Simulation summary

| compound | space group | system | method | remark | result | experiment |
|---|---|---|---|---|---|---|
| CsBr | P63/mmc | - | r2SCAN | without LO-TO splitting | top zone-centre optical mode 86 1/cm | CsBr (Pm-3m): highest zone-centre phonon = 76.39 cm⁻¹ (measured phonon dispersion) |
| HfSnS4 | Pnc2 | - | PBEsol | - | G_H 28.07 GPa; modulus of elasticity (Hill average) 75.50 GPa; highest zone-center phonon frequency of the computed cell 372.6 1/cm; alloy formation enthalpy from the Pbcn parent compounds SnS2 and HfS2 10.66 meV per atom; polycrystalline Poisson's ratio ν (Hill average) 0.345; polycrystalline P-wave velocity 4.685 km s⁻¹ | - |
| Br1 F2 Na1 | P6_3/mmc | - | LDA | without LO-TO splitting | top zone-centre optical mode 541 1/cm | - |
| N3 Sc2 Ti1 | P-3m1 | - | HISS | - | mean density of states in a window of roughly ±0.2 eV centred on E_F 0.168 states/eV per atom | - |
| Cd6S5Se | Pmm2 | - | Stillinger-Weber (force field) | - | K_0 60 GPa | - |
| MgSiO3 (magnesium metasilicate) | C2/m | - | SCAN | doubtful: it includes the strain energy of another functional's geometry | heat of formation -3.11 eV per atom | Mg2Si2O6 (enstatite, Pbca): formation enthalpy = -3089.4 kJ/mol, or -3.2019 eV/atom (298 K) |
| zincblende magnesium telluride | - | -3% biaxial (111) strain at constant perpendicular cell length | HSE06+BSE | - | index of refraction n at a wavelength of 589 nm accounting for electron-hole attraction 2.648 | - |
| Ag2 Cu2 Se4 Ti1 | I-42m | same cell size and shape as Ag2Cu2TiS4 | r2SCAN | - | calculated min. direct gap 1.719 eV | - |